formula & space group & system & measured & theory & remark & result \\
\hline
RbPbF3 & Pm-3m, No. 221 & at p = 2 GPa & - & GGA-PBE & doubtful; without LO-TO splitting & top zone-centre optical mode 253 1/cm \\
InN & F-43m, No. 216 & at p = 3 GPa & InN (wurtzite, P63mc) at ambient pressure: bulk modulus 126 GPa & GFN1-xTB (tight binding) & - & K_0 91 GPa \\
Ga8Se5S3 & P3m1 & - & - & PBE+D3(BJ) & - & volume per atom 23 Å³/atom \\
K2NiF4-type Sr2ZrO4 & - & - & - & r²SCAN & - & ρ_calc 5.051 g/cm^3; nearest-neighbor distance averaged over all atoms 2.172 Å; unit-cell parameter a 4.123 Å; lattice parameter c 12.78 Å; average distance from the Zr site to its 6 nearest neighbors 2.077 Å \\
Ba2SrTi3O9 & Cmmm, No. 65 & - & - & r²SCAN & - & unit-cell parameter a 5.618 Å; lattice parameter b 16.84 Å; lattice parameter c 3.969 Å; ρ_calc 5.749 g/cm^3; nearest-neighbor distance averaged over all atoms 2.142 Å; smallest first-neighbour distance of strontium 2.752 Å \\
InGaP2 & P3m1, No. 156 & uniaxial [0001] strain of -0.8% & unstrained InGaP2 (alloy, F-43m): band gap 1.9 eV (295 K) & PBE0@PBE & - & calculated minimum direct energy gap 2.107 eV \\
CaSrZr2O6 & Pmm2, No. 25 & - & - & PBE0+D3(BJ) & - & calculated bandgap energy 5.7 eV \\
Al3As2Sb & P3m1, No. 156 & +1% equibiaxial strain in (0001) & - & r²SCAN & - & volume per atom 25 Å³/atom \\